First-principles data

TiSi3C4 (Amm2), +0.75% uniaxial strain along [010] by PET-OMAD-S (machine-learned potential) → volume 11.1 A^3/atom
BaSr3Ni4Si4 (I4mm) by HSE06 → volume 24.5 A^3/atom
cesium silver tin oxide (CsAgSn2O3) (C2) by PBEsol → volume 22.5 A^3/atom
cubic antiperovskite Na3TeH by PBEsol → volume 20.7 A^3/atom
W-Ru-Co compound WRu2Co (P4/mmm) by PET-OMat-S (machine-learned potential) → volume 13.5 A^3/atom
lithium silver molybdenum oxide (LiAgMoO4) (I-4) by SevenNet-0 (machine-learned potential) → volume 16.6 A^3/atom
manganese nickel selenide (MnNiSe2) (P-4m2) by rVV10 → volume 19.0 A^3/atom
Sr-Mg-Bi compound SrMg2Bi2 (P-3m1) by PBEsol → volume 31.4 A^3/atom
K3ZnF6 (P-1) by r²SCAN → volume 16.3 A^3/atom
InGaSTe (Pmn21) by PBEsol → volume 25.8 A^3/atom
MgNiP (P-6m2) by r²SCAN → volume 14.7 A^3/atom
indium aluminum nitride (InAlN2) (P3m1) by PBEsol → volume 12.9 A^3/atom
tantalum niobium nitride (TaNbN2) (Pmc21) by PBEsol → volume 12.6 A^3/atom
ScTaN2O (Fmm2) by LDA → volume 12.1 A^3/atom
Fe2As2O7 (C2/m) by vdW-DF-cx → volume 12.3 A^3/atom
L12 PtNi3 (Pm-3m), -1% equibiaxial strain in (110) by PBEsol → volume 11.5 A^3/atom
NbTeSe4 (C2/c) by r2SCAN+D3(BJ) → volume 25.1 A^3/atom
Nb-Ga compound Nb5Ga (P2/m), +0.75% uniaxial deformation along [100] by HSE06 → volume 17.4 A^3/atom
lithium indium oxide (Li5InO4) (C2/m) by PBEsol → volume 10.6 A^3/atom
Nb-Cr-Mn compound Nb2CrMn (Fm-3m), -2% uniaxial deformation along [001] by PBEsol → volume 14.0 A^3/atom
Pt3S4Te2 (C2/m) by rVV10 → volume 22.2 A^3/atom
In4GaAlN6 (P3m1) by r²SCAN → volume 14.0 A^3/atom
Al4NP2As (Pmm2), +1% uniaxial deformation along [001] by PET-MAD-S 1.6 (machine-learned potential) → volume 18.0 A^3/atom
calcium zinc oxide (CaZn7O8) (P3m1) by SevenNet-l3i5 (machine-learned potential) → volume 13.0 A^3/atom
rubidium scandium telluride (RbScTe2) (R-3m), +1% uniaxial deformation along [1-100] by PBEsol → volume 33.0 A^3/atom
tin monosulfide (I4/m) by PBEsol → volume 28.6 A^3/atom [expt.: SnS (Pnma): volume 24.54 Å³/atom (diffraction)]
MgPSe3 (R-3) by rVV10 → volume 24.4 A^3/atom [expt.: volume 23.91 Å³/atom (diffraction)]
Cd3Zn3S2Se4 (P3m1), +0.8% uniaxial strain along [1-100] by r²SCAN → volume 24.7 A^3/atom
chalcopyrite-type zinc tin phosphide, -0.8% uniaxial deformation along [001] by PBEsol → volume 22.2 A^3/atom
La-Ti-Pd-Au compound LaTi2PdAu (I4mm) by vdW-DF-cx → volume 21.0 A^3/atom
wurtzite AlSb (P63mc) by r2SCAN+D3(BJ) → volume 29.1 A^3/atom [expt.: AlSb (F-43m): volume 28.86 Å³/atom (diffraction)]
HfAl2Si (I-4m2) by PBEsol+SOC → volume 16.0 A^3/atom